Computed values

At the HSE06+D3 level, C18H15NO2 (P21) shows a calculated band gap of 4.42 eV. At the SevenNet-l3i5+D3(BJ) (machine-learned potential) level, CsCuIrCl6 (P312, trigonal) shows a bulk modulus of 22 GPa. At the v2-sregTM level, Co2Pd2Ni3 (C2/m, monoclinic) shows a density of states within about 0.2 eV of the Fermi level of 0.892 states/eV per atom, a spin polarisation near the Fermi level of -73.11 % and a largest spin moment on one atom of 1.907 μB. Experiment gives unstrained Ni3In (P63/mmc) a band gap of 0 eV (a metal, no gap). According to HISS, Ni3In (Pm-3m) (+3.6% shear strain between [110] and [001]) has a calculated band gap of 0.00 eV. According to r2SCAN+D3(BJ), C2HgN2 (I-42d, tetragonal) (+3% shear strain between [110] and [001]) has a hole mass (harmonic mean over directions) of 2.288 m_e, an energy relative to the unstrained cell of 0.244 meV/atom and a shear stress of 0.124 GPa. At the optB88-vdW level, Cu6SiO8 (Fm-3m) (at 6 GPa) shows a density of states within about 0.4 eV of the Fermi level of 0.421 states/eV per atom. According to r²SCAN, CrPt (Pmma) (-3% biaxial strain in the (001) plane, other dimensions held) has a net magnetic moment of 0.00 μB/atom. According to optB86b-vdW+SOC, BaCeMn2O6 (P4/mmm, tetragonal) has a density of states within about 0.2 eV of the Fermi level of 0.882 states/eV per atom, a largest spin moment on one atom of 3.189 μB and a largest orbital moment on one atom, in size of 0.488 μB. At the r²SCAN level, Y3NbO7 (Cmcm, orthorhombic) shows a formation energy of -3.63 eV/atom. According to GGA-PBEsol, HfTiIr2Co2Ga2 (P-4m2, tetragonal) has a density of 13.01 g/cm³, a mean distance to the nearest neighbour of 2.602 Å, a lattice constant a of 4.265 Å, a lattice constant c of 6.089 Å and a mean distance from the Ti site to its 8 nearest neighbours of 2.584 Å. Experiment gives SnS (Pnma) a band gap of 1.08 eV (300 K, optical absorption). At the rev-vdW-DF2 level, tin monosulfide (SnS) (Amm2, orthorhombic) shows a calculated band gap of 0.00 eV. At the r²SCAN level, Sc4SbS2 (Cmcm) (-3% biaxial strain in the (001) plane) shows a density of states within about 0.4 eV of the Fermi level of 0.526 states/eV per atom, an energy relative to the unstrained cell of 17.36 meV/atom and a mean in-plane stress, positive in tension of -4.618 GPa. According to MACE-MPA-0 (machine-learned potential), Sn3Ge12Pb (P3m1, trigonal) (remark: without LO-TO splitting) has a highest zone-center phonon frequency of 250 cm-1. At the HSE level, MgPb2Zn3Te6 (P3m1, trigonal) shows a calculated band gap of 1.38 eV. According to MGGAC, calcite-type GaBO3 (R-3c) (on the lattice of IrBO3) has an onset of strong absorption (10 per μm) of 6.566 eV, a reflectance at 589 nm of 8.380 %, a refractive index at 589 nm of 1.815, an extinction coefficient at 589 nm of 0.000, a refractive index at 193 nm of 2.207 and an extinction coefficient at 193 nm of 0.116. According to HISS, MnPt2Co3 (C2/m) has a density of states within about 0.2 eV of the Fermi level of 0.220 states/eV per atom, a spin polarisation near the Fermi level of -12.05 % and a largest spin moment on one atom of 4.355 μB. At the rev-vdW-DF2 level, CaAg6Ge2 (P4/mmm) (+1% biaxial strain in the (001) plane) shows a density of states within about 0.2 eV of the Fermi level of 0.282 states/eV per atom. According to LDA+U, NaPuCO5 (P63/mmc, hexagonal) has a largest spin moment on one atom of 2.383 μB. According to BEEF-vdW, Ta3Co4Ge4 (Immm, orthorhombic) has a formation energy of -0.24 eV/atom. At the PBEsol+DMFT level, La2Ni4CoSi3 (P-4m2, tetragonal) (+5.4% shear strain between [100] and [001]) shows a largest lasting moment of a d shell in the paramagnet of 1.462 μB and a largest instantaneous moment of a d shell of 1.804 μB. At the rVV10 level, C10H24P2O4 (C2/m, monoclinic) (remark: doubtful) shows a hole mass (harmonic mean over directions) of 3.177 m_e. At the r²SCAN level, Nb3CrN3 (Immm) shows a net magnetic moment of 0.20 μB/atom. At the MACE-MPA-0 (machine-learned potential) level, Zr4Ir4Si3Ge (Pm, monoclinic) (-1.5% uniaxial strain along [100]) shows a volume of 16.4 Å³/atom. According to DFT-LDA, UNi2In (Fm-3m) has a volume of 15.8 Å³/atom.